1. trigonal Zn<sub>3</sub>SeTe<sub>2</sub> (P3m1, #156): DFT (PBEsol) VRH shear modulus G 25.18 GPa, Hill Young's modulus E<sub>H</sub> 65.37 GPa, single-crystal elastic constant C11 92.77 GPa, single-crystal elastic constant C12 36.61 GPa, single-crystal elastic constant C13 31.74 GPa
2. CrFeN2 (P-4m2): DFT (PBEsol) V/N 9.5 Å3/atom
3. FeAsS (P21/c), -3% biaxial strain in the (100) plane: HSEsol (remark: doubtful) calculated E<sub>g</sub> 1.37 eV; vs experimental value: unstrained FeAsS (P21/c): band gap = 0.78 eV
4. MnGaAlS<sub>4</sub>, sheet, +3% in-plane uniaxial strain perpendicular to the shortest lattice vector: DFT (PBEsol) (remark: doubtful) work function φ 3.78 eV
5. GeTiCSn (P3m1): DFT-LDA density of states N(E) averaged over approximately E<sub>F</sub> ± 0.2 eV 0.735 states/eV per atom
6. orthorhombic ordered Zr<sub>0.5</sub>Ti<sub>0.5</sub>Ge (Cmmm, #65): vdW-DF-C09 V/N 17.4 Å3/atom
7. orthorhombic ordered Ga<sub>0.2</sub>Al<sub>0.8</sub>Sb (Imm2, #44), +1.5% equibiaxial strain in (100): HSE06@PBE (remark: doubtful: the k-mesh, or the interpolation on it, may be too coarse) calculated E<sub>g</sub> 1.43 eV; vs experimental value: Ga0.2Al0.8Sb (alloy, F-43m): band gap = 1.49 eV (300 K, cast ingot, p-type 8.6e17 to 2.8e18 cm-3, optical)
8. hexagonal ordered W<sub>0.5</sub>Mo<sub>0.5</sub>S<sub>2</sub> (P-6m2, #187), under biaxial strain of +2% in the (0001) plane, other dimensions fixed: PBE+D3(BJ) minimum optical phonon frequency ω<sub>min</sub> at the Γ point (imaginary modes negative) 30.61 1/cm, average high-frequency dielectric constant 12.33
9. monoclinic PdNi<sub>3</sub>Si<sub>4</sub> (Pm, #6), ε_[001] = +2.4%, uniaxial: DFT (PBEsol) density of states N(E) averaged over approximately E<sub>F</sub> ± 0.2 eV 0.311 states/eV per atom, ΔE vs. the undeformed cell 2.632 meV/atom, uniaxial stress σ (positive in tension) 3.193 GPa
10. trigonal AlBN<sub>2</sub> (P3m1, #156), at 8 gigapascals: PBE0@PBE calculated E<sub>g</sub> 6.14 eV
11. rhombohedral cadmium(II) chloride (CdCl<sub>2</sub>) (R-3m, #166): GW (G0W0 from PBE) calculated E<sub>g</sub> 5.33 eV; vs experimental value: band gap = 6.4 eV (single crystal, near-normal-incidence reflectance)
12. NaMo2O4 (I41/amd): MS2 net magnetic moment μ 0.00 μB per atom
13. Ta<sub>3</sub>SnS<sub>8</sub>, sheet, at the lattice parameters of Ti<sub>3</sub>SnS<sub>8</sub>: optB86b-vdW calculated E<sub>g</sub> 0.00 eV
14. rhombohedral LaYAlGaO<sub>6</sub> (R3, #146), -1.5% equibiaxial strain in (0001): DFT (PBE) V/N 11.1 Å3/atom
15. rhombohedral Nb<sub>4</sub>AlN<sub>5</sub> (R-3m, #166): MACE-MPA-0 (machine-learned potential) VRH shear modulus G 92.96 GPa, Hill Young's modulus E<sub>H</sub> 252.1 GPa, single-crystal elastic constant C11 402.7 GPa, single-crystal elastic constant C12 228.8 GPa, single-crystal elastic constant C13 248.7 GPa, single-crystal elastic constant C33 365.9 GPa
16. monoclinic Ta<sub>3</sub>VO<sub>10</sub> (Pm, #6): DFT (PBEsol) (remark: doubtful) electron effective mass 1.53 m₀
17. full-Heusler Co<sub>2</sub>FeAl: DFT (PBE) average v<sub>F</sub> 6.422 10⁵ m/s, VRH shear modulus G 101.1 GPa, Hill Young's modulus E<sub>H</sub> 257.4 GPa, single-crystal elastic constant C11 269.1 GPa, single-crystal elastic constant C12 149.0 GPa, single-crystal elastic constant C44 143.2 GPa
18. K2CuSbCl6 (Fm-3m): RPBE calculated lowest direct band-gap energy E<sub>dir</sub> 1.691 eV
19. cubic InBSF<sub>4</sub> (F-43m, #216): DFT (PBEsol) crystallographic density D<sub>x</sub> 4.448 g cm⁻³, mean nearest-neighbor separation 1.839 Å, lattice parameter a 7.040 Å, avg. NN distance at the S site (20 neighbors) 2.960 Å
20. orthorhombic Mn2YGeC (Cmcm), spins alternating (100) planes: r2SCAN meta-GGA (remark: doubtful: it includes the strain energy of another functional's geometry) ΔE vs. FM start 12.60 meV per Mn atom
21. orthorhombic AuTe2I (Pmma), -1.5% biaxial strain in the (010) plane: PBE+D3(BJ) ΔE vs. the undeformed cell 2.958 meV/atom, mean in-plane stress σ<sub>∥</sub> (positive = tensile) -1.028 GPa
22. trigonal PbSbAsO<sub>6</sub> (P312, #149): r2SCAN meta-GGA formation enthalpy -1.53 eV/atom
23. monoclinic SiCO<sub>4</sub> (Cc, #9): DFT (PBE) calculated E<sub>g</sub> 6.85 eV
24. trigonal ordered Cd<sub>0.5</sub>Zn<sub>0.5</sub>Se<sub>0.5</sub>Te<sub>0.25</sub>S<sub>0.25</sub> (P3, #143): DFT (PBEsol) V/N 25.5 Å3/atom
25. cubic WCo<sub>2</sub>Al (Fm-3m, #225): DFT (PBEsol) formation enthalpy -0.18 eV/atom
26. marcasite iron disulphide, -2% equibiaxial strain in (001): r2SCAN meta-GGA hole effective mass m<sub>h</sub>* harmonically averaged over directions 0.778 m₀, ΔE vs. the undeformed cell 13.57 meV/atom, mean in-plane stress σ<sub>∥</sub> (positive = tensile) -8.164 GPa
27. trigonal titania (TiO<sub>2</sub>) (P3<sub>1</sub>21, #152), +3.6% equibiaxial strain in (0001): MACE-MPA-0 (machine-learned potential) ΔE vs. the undeformed cell 6.888 meV/atom, mean in-plane stress σ<sub>∥</sub> (positive = tensile) 1.195 GPa
28. trigonal Ti<sub>5</sub>NbN<sub>6</sub> (P-3m1, #164): TPSS density of states N(E) averaged over approximately E<sub>F</sub> ± 0.4 eV 0.423 states/eV per atom
29. trigonal iron palladium (FePd) (P3m1, #156): DFT (PBEsol) V/N 13.3 Å3/atom
30. t-hafnium dioxide: DFT (PBE) calculated lowest direct band-gap energy E<sub>dir</sub> 4.658 eV; vs experimental value: HfO2 (monoclinic, P21/c): smallest direct gap = 5.61 eV (powder, 300 K, diffuse reflectance)
31. Ca2Zr2SSe5 (Amm2): SevenNet-l3i5 (machine-learned potential) V/N 28.3 Å3/atom
32. SnSSe (P21/m): PBE+D3(BJ) calculated E<sub>g</sub> 0.74 eV; vs experimental value: SnSSe (alloy, P-3m1): band gap = 1.59 eV (nanostructure, diffuse reflectance)